{"formula": "hcp Tb", "sg": "P63/mmc", "experiment": "a = 3.6, c = 5.697 Å (hcp, 297 K, X-ray diffraction)", "xc": "r2SCAN+D3", "a-axis length [angstrom]": 3.607, "unit cell dimension c [angstrom]": 5.678}
{"formula": "cubic BSb", "xc": "revTPSS", "a-axis length [angstrom]": 5.230}
{"formula": "NiSbY", "sg": "F-43m", "experiment": "a = 6.312 Å (diffraction)", "xc": "revTPSS", "a-axis length [angstrom]": 6.287}